AgCu2SbTe4 [I-42m], +0.75% biaxial strain in the (110) plane by DFT-PBEsol -> mean density of states in a window of roughly ±0.2 eV centred on EF 0.292 states/eV per atom, strain energy 0.845 meV per atom, average of the two in-plane principal stresses (tension taken as positive) 0.610 GPa
yttrium niobate [No. 141], constrained to the YVO4 lattice by DFT-r2SCAN (remark: without LO-TO splitting) -> highest Γ-point phonon frequency 986 1/cm; vs measured: unstrained YNbO4 (M fergusonite (monoclinic), C2/c): highest zone-centre phonon = 832 cm⁻¹ (Raman-active modes only, Raman spectroscopy)
tin monoxide [No. 31], ε_biax = -2% in the (001) plane by DFT-HSE06 -> calculated minimum direct band gap 2.533 eV; vs measured: unstrained SnO (P4/nmm): smallest direct gap = 2.27 eV
HgO2 [Pa-3], at 10 GPa by DFT-PBEsol -> volume per atom 12.6 Å³/atom; vs measured: HgO2 (Pbca) at ambient pressure: volume = 14.62 Å³/atom (diffraction)
GaAg2BS4 [No. 82] by vdW-DF3-opt2 -> calculated minimum direct band gap 1.663 eV
Tl3InP2Bi2 [No. 5] by DFT-r2SCAN -> formation energy from the elements 0.09 eV/atom
ordered Hf0.5Zr0.5Ni2Al [No. 187] by DFT-HSE06 (remark: without LO-TO splitting) -> highest Γ-point phonon frequency 359 1/cm
SnCdCu2SeTe3 [No. 8] by DFT-r2SCAN -> minimum first-shell distance around Se 2.434 Å, longest Se bond length in the first coordination shell 2.685 Å